DFT results

monoclinic ScLuN2 [C2/m] was studied in r2SCAN+SOC, where its average volume per atom equals 12.3 Å³ per atom.
Within SevenNet-l3i5 (machine-learned potential), tetragonal GaZn2LiS4 [I-42m] is found to have a polycrystalline shear modulus in the Voigt-Reuss-Hill approximation of 24.90 GPa, a VRH Young's modulus of 65.08 GPa, an elastic modulus C11 of 76.09 GPa, an elastic modulus C12 of 44.34 GPa, an elastic modulus C13 of 47.09 GPa and an elastic modulus C33 of 76.91 GPa.
Within r²SCAN, cubic SnSr6SiNF [F-43m] is found to have an average volume per atom of 27.5 Å³ per atom.
Within HISS+SOC, orthorhombic GaAl3PSb3 [Amm2] is found to have an average volume per atom of 26.6 Å³ per atom.
orthorhombic BaO4Br2 [Ccce] was studied in r²SCAN, where its one-third of the trace of the high-frequency dielectric tensor equals 3.161 and its static refractive index n(0) averaged over directions equals 1.778.
Within MACE-MPA-0 (machine-learned potential), triclinic GaAl3Zn4As4O4 [P1] is found to have an average volume per atom of 16.9 Å³ per atom.
monoclinic Al4AgMg [C2/m] (biaxially strained by +2.4% in the (001) plane, cell otherwise fixed) was studied in EAM (force field), where its strain energy E_s equals 8.235 meV per atom and its direction-averaged in-plane stress σ_ip (positive for tension) equals 2.797 GPa.
Within HSE06, trigonal Ga2Ni2MgLa [P-3m1] (external pressure of 9 GPa) is found to have a minimum optical phonon frequency ω_min at the Γ point (imaginary modes negative) of 107.4 1/cm.
BeH2 [I-42d] (-1.2% uniaxial strain along [100]) was studied in optB86b-vdW, where its average volume per atom equals 7.9 Å³ per atom. In experiments on unstrained BeH2 (Ibam), the volume is 8.09 Å³/atom (diffraction).
hexagonal Ga3Cu2La [P6/mmm] (+1.6% biaxial strain parallel to (10-10)) was studied in PBEsol (remark: without LO-TO splitting), where its highest phonon wavenumber at q = 0 (without LO–TO splitting) equals 248 1/cm.
Within r²SCAN, hexagonal Ni2Gd2GeSi [P-6m2] is found to have a magnetic moment per atom of 2.42 μ_B/atom.
Ti2Au4Ni2B [I4/mmm] was studied in r²SCAN, where its average volume per atom equals 14.8 Å³ per atom.
Within r2SCAN+D3(BJ), rhombohedral tellurium disulfide [R-3m] (uniaxially strained by +1.2% along [11-20]) is found to have a strain energy E_s of 0.948 meV per atom and a uniaxial stress σ (positive in tension) of 1.055 GPa.
monoclinic InCuMg2Se4 [Cm] was studied in r²SCAN, where its calculated E_gap equals 0.23 eV.
Within LDA, orthorhombic RuCoYP2 [F222] is found to have an average volume per atom of 14.0 Å³ per atom.
Within PBEsol, tetragonal InYOSe2 [P4/nmm] is found to have a ρ_calc of 6.053 g cm⁻³, an average distance from each atom to its closest neighbor of 2.453 angstrom, an a-axis length of 3.933 angstrom, a c lattice constant of 13.40 angstrom and an average of the 4 shortest interatomic distances from the Y site of 2.248 angstrom.